According to HSE, scheelite-type YVO4 in I41/a, #88 (remark: without LO-TO splitting) has a highest phonon wavenumber at q = 0 (without LO–TO splitting) of 876 cm^-1. As measured, YVO4 (I41/a) has a highest zone-centre phonon of 829 cm⁻¹ (Raman).

According to r²SCAN, Pt8NiPd in P4/m, #83 (-0.8% equibiaxial strain in (001)) (remark: doubtful: the cells may be in different spin or electronic states, so their differences needn't come from the stated change; without LO-TO splitting) has a highest phonon wavenumber at q = 0 (without LO–TO splitting) of 195 cm^-1.

At the GGA-PBEsol level, Cr2InB2 in Cmmm, #65 (+1.5% strain applied along the [010] axis) (remark: without LO-TO splitting) shows a highest phonon wavenumber at q = 0 (without LO–TO splitting) of 910 cm^-1.

According to r²SCAN, CrAu3 in Pm-3m, #221 (same cell size and shape as CrIr3) (remark: without LO-TO splitting) has a highest phonon wavenumber at q = 0 (without LO–TO splitting) of 287 cm^-1.

At the GGA-PBEsol level, GaAl2As3 in I-4m2, #119 (-1.2% equibiaxial strain in (110)) (remark: without LO-TO splitting) shows a highest phonon wavenumber at q = 0 (without LO–TO splitting) of 386 cm^-1.

At the LDA level, MoSi2-type Cr2Al (+2% strain applied along the [100] axis) (remark: without LO-TO splitting) shows a highest phonon wavenumber at q = 0 (without LO–TO splitting) of 402 cm^-1.

According to GGA-PBEsol, MgSc3O in Pm-3m, #221 (applied [110]–[001] shear of +4.5%) (remark: without LO-TO splitting) has a highest phonon wavenumber at q = 0 (without LO–TO splitting) of 422 cm^-1.

At the GGA-PBEsol level, Cd2HgS2Te in Imm2, #44 (-1.5% equibiaxial strain in (010)) (remark: without LO-TO splitting) shows a highest phonon wavenumber at q = 0 (without LO–TO splitting) of 281 cm^-1.

According to r²SCAN, Mg4Bi2AsPO12 in Amm2 (remark: without LO-TO splitting) has a highest phonon wavenumber at q = 0 (without LO–TO splitting) of 1109 cm^-1.

At the r²SCAN level, Al2Se5 in I4/m (-0.5% biaxial strain in the (001) plane) (remark: without LO-TO splitting) shows a highest phonon wavenumber at q = 0 (without LO–TO splitting) of 415 cm^-1.

According to rVV10, SnGe3Te4 in P3m1 (remark: without LO-TO splitting) has a highest phonon wavenumber at q = 0 (without LO–TO splitting) of 181 cm^-1.

At the r²SCAN level, In3GaAl2Sb6 in P3m1 (remark: without LO-TO splitting) shows a highest phonon wavenumber at q = 0 (without LO–TO splitting) of 318 cm^-1.

At the EAM (force field) level, FePdPt2 in P4/mmm (+1.5% uniaxial strain along [110], other dimensions held) (remark: without LO-TO splitting) shows a highest phonon wavenumber at q = 0 (without LO–TO splitting) of 218 cm^-1.

At the r2SCAN+D3(BJ) level, CuF3 in C2/m, #12 (ε_biax = -2.4% in the (001) plane, all other strains zero) (remark: without LO-TO splitting) shows a highest phonon wavenumber at q = 0 (without LO–TO splitting) of 533 cm^-1.

According to r2SCAN+D3(BJ), At2I in C2, #5 (remark: without LO-TO splitting) has a highest phonon wavenumber at q = 0 (without LO–TO splitting) of 127 cm^-1.

According to r²SCAN, SnSi3 in P-4m2 (at 2 GPa) (remark: without LO-TO splitting) has a highest phonon wavenumber at q = 0 (without LO–TO splitting) of 474 cm^-1.

According to HSE, MoNi in Pmma, #51 (remark: without LO-TO splitting) has a highest phonon wavenumber at q = 0 (without LO–TO splitting) of 253 cm^-1.

At the MACE-MPA-0 (machine-learned potential) level, Zr4AgGa in I422, #97 ([100] axis strained by -2.4%, remaining dimensions unchanged) (remark: without LO-TO splitting) shows a highest phonon wavenumber at q = 0 (without LO–TO splitting) of 168 cm^-1.

According to r²SCAN, NaAlPH in P63mc (remark: without LO-TO splitting) has a highest phonon wavenumber at q = 0 (without LO–TO splitting) of 1671 cm^-1.

At the r²SCAN level, ordered GaP0.2As0.2Sb0.6 in R3m, #160 (+1.5% strain applied along the [11-20] axis) (remark: without LO-TO splitting) shows a highest phonon wavenumber at q = 0 (without LO–TO splitting) of 344 cm^-1.

At the r2SCAN+D3(BJ) level, LaH2Br in R-3m (at 3 GPa) (remark: without LO-TO splitting) shows a highest phonon wavenumber at q = 0 (without LO–TO splitting) of 1153 cm^-1.

At the r²SCAN level, CaFe2Si2 in I4/mmm (remark: without LO-TO splitting) shows a highest phonon wavenumber at q = 0 (without LO–TO splitting) of 368 cm^-1.

At the SevenNet-0 (machine-learned potential) level, Nb8Hf in I4/mmm, #139 (same cell size and shape as Nb8V) (remark: without LO-TO splitting) shows a highest phonon wavenumber at q = 0 (without LO–TO splitting) of 161 cm^-1.

According to PET-OMAD-S (machine-learned potential), Y2ZnGe3 in P-6m2, #187 (remark: without LO-TO splitting) has a highest phonon wavenumber at q = 0 (without LO–TO splitting) of 258 cm^-1.

According to HSE, Al3B2As5 in Imm2 (remark: without LO-TO splitting) has a highest phonon wavenumber at q = 0 (without LO–TO splitting) of 618 cm^-1.

According to PET-MAD-S 1.6 (machine-learned potential), LiInSe2 in P-4m2, #115 (remark: without LO-TO splitting) has a highest phonon wavenumber at q = 0 (without LO–TO splitting) of 344 cm^-1.

At the LDA level, hcp Cd (-1.5% strain applied along the [11-20] axis) (remark: without LO-TO splitting) shows a highest phonon wavenumber at q = 0 (without LO–TO splitting) of 117 cm^-1.

According to LDA, B2 PdIn (-1.6% strain applied along the [110] axis) (remark: without LO-TO splitting) has a highest phonon wavenumber at q = 0 (without LO–TO splitting) of 156 cm^-1.

According to HSE, La3YS6 in P3m1, #156 (remark: without LO-TO splitting) has a highest phonon wavenumber at q = 0 (without LO–TO splitting) of 296 cm^-1.

According to GGA-PBEsol, ordered K0.5Na0.5BaBr3 in R3, #146 (+0.75% equibiaxial strain in (0001)) (remark: without LO-TO splitting) has a highest phonon wavenumber at q = 0 (without LO–TO splitting) of 132 cm^-1.

At the GGA-PBEsol level, Ni2Ga2Al in P-3m1, #164 (remark: without LO-TO splitting) shows a highest phonon wavenumber at q = 0 (without LO–TO splitting) of 361 cm^-1.

According to PET-OMat-S (machine-learned potential), SrCa2F6 in P-31m, #162 (+0.8% equibiaxial strain in (0001)) (remark: without LO-TO splitting) has a highest phonon wavenumber at q = 0 (without LO–TO splitting) of 372 cm^-1.